At the anisotropic Eliashberg theory in r2SCAN level, Hf3BN2 (Immm) shows a superconducting temperature by anisotropic Eliashberg theory in r2SCAN of 0.7 K. At the r2SCAN+rVV10 level, NaNb3O6 (Immm) shows a density of 5.58 g/cm³ and a cohesive energy of 6.59 eV/atom. At the r2SCAN meta-GGA level, BiPt2Te3 (P-3m1) shows a computed band gap of 0.00 eV. At the r2SCAN meta-GGA level, the (20-1) face of Mo3Al2Si4 (C2) shows a work function of 4.50 eV. At the Boltzmann equation in r2SCAN level, Ba4SrO5 (R-3m) (temperature: 300) shows a mean lattice thermal conductivity at 300 K by the Boltzmann equation in r2SCAN of 2.56 W/(m K), a lattice thermal conductivity in r2SCAN at 300 K in the worst direction of 2.48 W/(m K), a ratio of the lattice thermal conductivity in r2SCAN at 300 K in the best direction to that in the worst of 1.04, a mean width of the phonons, as a share of their frequency, in r2SCAN at 300 K of 7.5 % and a share of the lattice thermal conductivity that is tunnelling between modes at 300 K by the Boltzmann equation in r2SCAN of 16.46 %. According to r2SCAN meta-GGA, HgZn2SeS2 (Cmc21) has an electronic permittivity by r2SCAN of 6.69. At the r2SCAN meta-GGA level, SrRh12B6 (R-3m) shows an energy of formation of -0.39 eV/atom. At the strained cells' stresses (r2SCAN) level, ZnTeO4 (P2/c) shows a longitudinal modulus, as AMSET was given it of 237 GPa. At the TASK level, Ca3VN3 (Cmcm) shows a computed excess of the least direct gap over the band gap in TASK of 0.12 eV. At the r2SCAN meta-GGA level, Er5Zr3N8 (R-3m) (remark: 4f moments left out) shows a net moment of 0.00 μB/atom. At the r2SCAN meta-GGA level, the (40-1) face of Ba3O2Cl (C2/m) shows a work function of 2.26 eV. At the r2SCAN+rVV10 level, the (11-26) surface of Mg4HgS5 (R3m) (remark: perhaps lowered by a distortion) shows a surface energy of 0.88 J/m2. According to r2SCAN meta-GGA, Sc2AlB2 (P-6m2) has a spin polarisation of the current, negative for the minority spin of 0.00 %, a lowest plasma frequency of any direction of 3.62 eV, a highest plasma frequency of any direction of 6.05 eV, a resistivity times mean free path of 9.3 10⁻¹⁶ Ω m², a resistivity times mean free path, along the best axis of 7.4 10⁻¹⁶ Ω m² and a resistivity times mean free path, along the worst axis of 18.8 10⁻¹⁶ Ω m². According to r2SCAN, quasi-harmonic to first order, Cu2AlS3 (Cc) has a mean linear thermal expansion at 300 K by r2SCAN of 7.9 10⁻⁶/K, a mean linear thermal expansion from 300 to 1000 K by r2SCAN of 9.1 10⁻⁶/K, a mean Grüneisen parameter at 300 K by r2SCAN of 0.974 and a thermal pressure coefficient at 300 K by r2SCAN of 1.99 MPa/K. According to r2SCAN+rVV10, the (10-11) surface of Pb2PoTe (R-3m) has a surface energy of 0.45 J/m2. According to r2SCAN's bands fitted to HSE06's (with spin-orbit coupling), Ag2ZnSiS4 (I-4) has a band gap of the bands used, in HSE06 with spin-orbit coupling of 2.93 eV. According to r2SCAN meta-GGA, Pb3TiO5 (Pmmn) has a volume of 16.8 Å³/atom. According to r2SCAN, intrinsic part, bands filled at 300 K, HfTiZnN (Cmcm) has a spin Hall conductivity in r2SCAN with the spin along its own flow of 89 ħ/e S/cm and a spin Hall conductivity in r2SCAN of -207 ħ/e S/cm. At the r2SCAN meta-GGA level, the (112) face of Sc2PdIn8 (P4/mmm) shows a work function of 4.15 eV. At the r2SCAN meta-GGA level, V3GeN (Cmcm) shows a shear modulus of 84 GPa and a Young's modulus of 223 GPa. At the Boltzmann equation in r2SCAN level, In2SnTe (I-42d) (remark: without scattering by electrons) shows a ratio of the best direction's lattice thermal conductivity to the worst's at 300 K by the Boltzmann equation in r2SCAN of 1.07, a lattice thermal conductivity in its worst direction at 300 K by the Boltzmann equation in r2SCAN of 3.99 W/(m K) and a mean lattice thermal conductivity in r2SCAN at 300 K of 4.18 W/(m K). At the r2SCAN meta-GGA level, RhO2 (rhodium dioxide) (P42/mnm) (NSP calculation) shows a volume of 10.4 Å³/atom. At the HSE06, with r2SCAN's spin-orbit correction level, BaGeTeO6 (P312) (wavelength: 355, thickness: 2000, diameter: 50, bias: 3, gap: HSE06, bands: semilocal) shows a computed band gap in the photodiode of 5.06 eV. At the r2SCAN's bands with HSE06's correction to the gap (with spin-orbit coupling) level, MgGa2SiN4 (Pmn21) (temperature: 300, carriers: electrons, doping: 19) shows a computed band gap with spin-orbit coupling of 4.46 eV. According to r2SCAN+rVV10, the (01-15) face of Sc5SbTe4 (R-3m) has a surface energy of 0.92 J/m2. According to r2SCAN meta-GGA, the (10-14) face of ilmenite-type nickel titanium oxide has a surface energy of 1.10 J/m2. According to r2SCAN meta-GGA, wurtzite AlN (P63mc) has a largest coupling of a longitudinal thickness vibration of 6.8 %, a largest longitudinal piezoelectric strain coefficient of 5.04 pC/N, a largest longitudinal piezoelectric stress coefficient of 1.50 C/m², a largest transverse coefficient e31,f of a clamped film of 1.00 C/m², a largest longitudinal piezoelectric voltage coefficient of 55.5 mV m/N and a largest harvesting figure e31,f²/ε of 11.6 GPa. According to rev-vdW-DF2, Ca3TlN (Pm-3m) has an energy of formation of -0.75 eV/atom. At the r2SCAN+rVV10 level, TiSe2 (titanium diselenide) (Fd-3m) shows a computed band gap of 0.00 eV. In experiments on TiSe2 (P-3m1), the band gap is 0.07 eV. According to r2SCAN, from the optical spectrum, filled skutterudite LaPt4Ge12 has a plasma energy of the free electrons of 3.57 eV. According to r2SCAN meta-GGA, Hf2NbAl (Cmcm) has a bulk modulus of 127 GPa. According to r2SCAN meta-GGA, Heusler Ni2MnSn has a net moment of 1.11 μB/atom. In experiments on Ni2MnSn (Fm-3m), the saturation moment per atom is 0.97 μB (low-temperature magnetization).